Simulation summary

PrRu₂Si₂ (#70) by r2SCAN → density 7.12 g/cm³, decomposition energy (negative if stable) 72 meV atom⁻¹, density of states at the Fermi level 0.55 per eV per atom
Li₂S₂Sr (#164) by r2SCAN+rVV10 → density 2.72 g/cm³, decomposition energy (negative if stable) 20 meV atom⁻¹, cohesive energy per atom 4.15 eV atom⁻¹
CuRh₃ (#129) by r2SCAN → bulk elastic modulus 243 GPa
Al₄Sb₂SnTe (#82), hydrogen interstitial defect by the study of a defect (r2SCAN+rVV10, against HSE06's band edges) → defect formation enthalpy at mid-gap EF under the growth conditions most favourable to the defect 1.22 eV
Mn₂O₁₂Sc₂Si (#2) by r2SCAN+rVV10 → heat of formation -2.18 eV atom⁻¹
Ni3Pd4 (C2/m), (112) surface by r2SCAN → E_surf 1.56 J/m^2
Ga₂MnPt₄ (#72) by r2SCAN → density 15.21 g/cm³, cohesive energy per atom 5.08 eV atom⁻¹, density of states at the Fermi level 0.29 per eV per atom
Bi2MgTe4 (C2/m), (103) surface by r2SCAN+rVV10 → E_surf 0.33 J/m^2
O₁₁Ta₂W₂(001) surface (#12) by r2SCAN+rVV10 → E_surf 0.85 J/m^2
Nb3W2Si3C (P4/mmm), (210) surface by r2SCAN+rVV10 → E_surf 2.04 J/m^2
Mn₂N₁₆ThU₇ (#123) by r2SCAN → density 11.59 g/cm³, decomposition energy (negative if stable) 28 meV atom⁻¹, cohesive energy per atom 6.37 eV atom⁻¹, density of states at the Fermi level 0.35 per eV per atom
Ga₆Hg₃Pd₂Rh₄Ru (#47) by r2SCAN → density 11.70 g/cm³, decomposition energy (negative if stable) 32 meV atom⁻¹, cohesive energy per atom 3.94 eV atom⁻¹, density of states at the Fermi level 0.31 per eV per atom
SrRu2O6 (P-31m), (10-11) surface, on: cation by r2SCAN → E_ads(H₂O) on a metal or metalloid ion -0.97 eV, E_ads(NH₃) on a metal or metalloid ion -0.90 eV, cation-site adsorption energy of H₂O relative to that of NH₃ -0.07 eV
F₄H₄HgO(0001) surface (#164) by r2SCAN+rVV10 → E_vac − E_VBM (semilocal DFT) 11.56 eV, electron affinity χ from a semilocal functional 10.37 eV
O₁₆P₄PbSn₃ (#4) by PBEsol → volume 13.3 A^3/atom
Sr4Zn2O (P4/nmm), (001) surface by r2SCAN (remark: on the SrO side of (001), N next to Sr, H to O and Sr) → ΔE‡_diss(NH₃*, r²SCAN) 0.22 eV, transition-state energy ETS for dissociative adsorption of NH₃ (r²SCAN) -0.4 eV
C₆GeSi₅ (#157) by r2SCAN+rVV10 → density 3.74 g/cm³, decomposition energy (negative if stable) 62 meV atom⁻¹, cohesive energy per atom 6.41 eV atom⁻¹
SrGa12O19 (P63mc) by r2SCAN → modulus of rigidity (G) 83 GPa, E-modulus 217 GPa
Al₆Nb₃Sc₄Zr(112̄0) surface (#183) by r2SCAN → E_surf 1.77 J/m^2
La32CTe23 (I-4), (110) surface by r2SCAN+rVV10 (remark: perhaps lowered by a distortion) → E_surf 0.91 J/m^2
thallium(III) selenide (Tl₂Se₃) (#166), (101̄1) facet by r2SCAN+rVV10 → E_surf 0.34 J/m^2
LaRh2As (Pnma) by r2SCAN+rVV10 → heat of formation -0.94 eV atom⁻¹
2H-copper scandium oxide (#194) by r2SCAN+U → heat of formation -2.68 eV atom⁻¹
double perovskite CdO₆Sr₂Te by a hybrid's calculation of manganese's light (HSE06 ΔSCF on r2SCAN+U's structure, scaled to measurement) → Mn²⁺ emission energy 2.2 eV